With r2SCAN+rVV10, we obtain for MoGa2 [Fddd] a theoretical band gap of 0.00 eV. Calculations on Ba3O7Ru2 [I4/mmm] with r²SCAN yield a resistivity × mean free path (ρλ) of 33.3 10⁻¹⁶ Ω m², a ρλ along the best axis of 22.3 10⁻¹⁶ Ω m² and a signed spin polarisation of the current (majority +, minority −) of -59 %. Calculations on a (10-11) slab of CeMo6S8 [R-3] with r2SCAN+rVV10 yield a vacuum work function of 4.62 eV. Calculations on a (2 2 -1) slab of KS2Sb [C2/c] with r2SCAN+rVV10 yield an E_surf of 0.32 J/m². Calculations on rock-salt GaN [Fm-3m] with the RPA on a second structure type (on r2SCAN's orbitals) yield a random phase approximation (RPA) relative energy of the sphalerite-type structure of -464 meV/atom. Calculations on O24Ti15V [P1] with r2SCAN+U yield a V/N of 10.8 Å³ per atom. With derived from the RPA on formation and cohesion (on r2SCAN's orbitals), we obtain for Hf3O8Zr [I-42m] a ΔE_f per O atom (RPA) of -5.57 eV. Calculations on Al2MnSi [P63/mmc] with r²SCAN yield a ΔH_f of -0.18 eV per atom. With r²SCAN, we obtain for Ge4Ta3Zr2 [P21/c] a ΔH_f of -0.68 eV per atom. With r²SCAN, we obtain for a (10-14) slab of MgN2Ti [R-3m] an E_surf of 1.21 J/m². Calculations on GaHg2LiS4 [I-42m] with r2SCAN+rVV10 yield a ΔH_f of -0.69 eV per atom. With r2SCAN+rVV10, we obtain for the (30-31) surface of HfMoP [P-62m] an E_surf of 2.86 J/m². Calculations on AlN with r2SCAN+rVV10 yield a total magnetic moment per atom of 0.00 μ_B/atom. With HSE, we obtain for zircon-type AsO4Y [I41/amd] a theoretical band gap of 6.11 eV. With rev-vdW-DF2, we obtain for rhombohedral Sb2Te3 a V/N of 32.8 Å³ per atom. As measured, it has a volume of 31.24 Å³/atom (diffraction). Calculations on Ag7Na6 [R-3m] with r²SCAN yield a theoretical band gap of 0.00 eV. With r²SCAN, we obtain for ScMnSi2 [Pbam] an elastic shear modulus of 95 GPa and an E of 220 GPa. With HSE, we obtain for CdI2-type SiS2 [P-3m1] a theoretical band gap of 2.22 eV. Calculations on Na8As2Se [C2/m] with r2SCAN+rVV10 yield a total magnetic moment per atom of 0.00 μ_B/atom. Calculations on BiInTe [P3m1] with r2SCAN+rVV10 yield a ρ_calc of 6.90 g/cc, a ΔE vs. competing phases of 37 meV/atom, an E_coh of 2.83 eV per atom and a N(E_F) of 0.05 per eV per atom. With HSE, we obtain for AsCaFMg [P4/nmm] a theoretical band gap of 1.95 eV. With r²SCAN, we obtain for beta-NV2 a ΔH_f of -1.09 eV per atom. As measured, it has a formation enthalpy of -264.5 kJ/mol (298 K). With r²SCAN, we obtain for BaCeHfO6Sr [P-1] a ΔH_f of -3.51 eV per atom. Calculations on Co2Sn13 [P-1] with r²SCAN yield a ρ_calc of 7.11 g/cc, a ΔE vs. competing phases of 126 meV/atom, an E_coh of 3.33 eV per atom and a N(E_F) of 0.35 per eV per atom.